Calculated properties

Al2NP (P-4m2); r2SCAN; E_f: -0.90 eV per atom
Sc2Y2AlN5 (R3m), at 20 GPa; PET-OMat-S+D3(BJ) (machine-learned potential); volume: 10.9 Å^3/atom
AuIn2Sb2 (gold indium antimonide) (P-1), +0.75% biaxial strain in the (001) plane; PBEsol; density of states within about 0.2 eV of the Fermi energy: 0.392 states/eV per atom; ΔE vs. the undeformed cell: 1.069 meV/atom; average of the two in-plane principal stresses (tension taken as positive): 0.867 GPa
BiNbS2Se2, sheet, +4.5% biaxial strain in its plane; PBEsol; ΔE vs. the undeformed cell: 32.65 meV/atom; mean in-plane 2D stress (positive = tensile): 2.550 N/m
TiRu intermetallic (R-3m); PW91; volume: 15.2 Å^3/atom; vs measured: TiRu (Pm-3m): volume 14.47 Å³/atom (diffraction)
Cu2GeO4 (I-42m); PBEsol; volume: 11.6 Å^3/atom
ordered LaRu3Si0.5Ge1.5 (P-6m2), -3.6% biaxial strain in the (0001) plane; r2SCAN; density of states within about 0.4 eV of the Fermi energy: 0.864 states/eV per atom
ordered Ga0.75Al0.25As (R3m), +4.5% uniaxial strain along [1-100]; PBEsol (remark: doubtful: the gap is so narrow that the bands may be inverted); me*: 0.03 m_e
ordered Ta0.75Nb0.25Ru (I4/mmm), at 16 GPa; PBE; volume: 15.1 Å^3/atom
Cd2ZnS3 (I-4m2), +3% biaxial strain in the (001) plane, other dimensions held; HSE06@PBE; calculated minimum vertical band gap: 2.033 eV
chalcopyrite MgSiN2; PBE (remark: without LO-TO splitting); highest Γ-point phonon frequency: 850 1/cm; vs measured: MgSiN2 (wurtzite-derived orthorhombic, Pna21): highest zone-centre phonon 1026 cm⁻¹ (powder, Raman)
ordered AlP0.5As0.25Sb0.25 (Cm); GFN1-xTB (tight binding); volume: 22.2 Å^3/atom
ZrSn2S6, sheet, +1% biaxial strain in its plane; LAK; CBM depth below vacuum: 5.61 eV
KLiNb2O6 (R3); WC; E_f: -2.63 eV per atom
LiAlS2 (lithium aluminum sulfide) (P3m1); PBEsol (remark: doubtful); volume: 19.5 Å^3/atom
ordered Ge0.375Si0.625 (Pmm2); AM05 (remark: without LO-TO splitting); highest Γ-point phonon frequency: 486 1/cm
Sr2TiSnO6 (P4mm), +2.25% biaxial strain in the (001) plane, other dimensions held; RPBE; directional harmonic mean hole mass ⟨1/mh*⟩⁻¹: 1.135 m_e
VCuCl2F (C2/m), at 4.5 GPa; revTPSS; magnetic moment: 0.00 μ_B/atom
WSeO6 (P21); PET-OMat-S (machine-learned potential); lowest ω_opt(Γ) (< 0 if imaginary): 60.42 1/cm
TaWRu2 (Pmmm), at 20 GPa; PBEsol; distance from Ta to its farthest first-shell neighbor: 2.815 angstrom; ΔV/V: -5.813 %
Ni5B3O9F (Cm); PBE+U; magnetic moment: 0.33 μ_B/atom
Pb4Nb2O9 (lead niobium oxide) (P-3m1), at 2 GPa; PBE; me*: 0.52 m_e
BiSbTe3, 2D form; PBEsol; ionization potential: 5.13 eV
IrPd3 intermetallic (P-6m2), at 4 GPa; LDA; electronic DOS g(EF): 1.738 states/eV per atom
Zr2Al intermetallic (I4/mcm); PBEsol; density of states within about 0.2 eV of the Fermi energy: 1.089 states/eV per atom
GaB4N5 (R3m); PBEsol; volume: 6.9 Å^3/atom
Si2GeO6 (C222); LDA; a-axis length: 5.110 angstrom; b-axis lattice constant: 8.984 angstrom; length of lattice vector c: 5.647 angstrom; density: 2.880 g/cm^3; mean NN distance: 1.621 angstrom; shortest center-to-vertex distance in the Si coordination polyhedron: 1.606 angstrom
ScBN2 (P-62m); LDA; density of states within about 0.4 eV of the Fermi energy: 0.233 states/eV per atom
zinc-blende BAs; PBEsol; calculated band gap: 1.08 eV; vs measured: band gap 1.82 eV (cubic (zinc blende), single crystal, 300 K, UV-visible absorption)
TaVO5 (tantalum vanadium oxide) (Pm), at 6 GPa; r2SCAN; calculated band gap: 1.06 eV
Ca5Ge3H (I4/mcm), +6.75% shear strain between [100] and [001]; PET-OMat-S (machine-learned potential); ΔE vs. the undeformed cell: 11.24 meV/atom; shear stress component: 2.198 GPa
ordered Ga0.75In0.25Bi (Cm); revPBE+D3(BJ) (remark: doubtful: it includes the strain energy of another functional's geometry); E_f: 0.12 eV per atom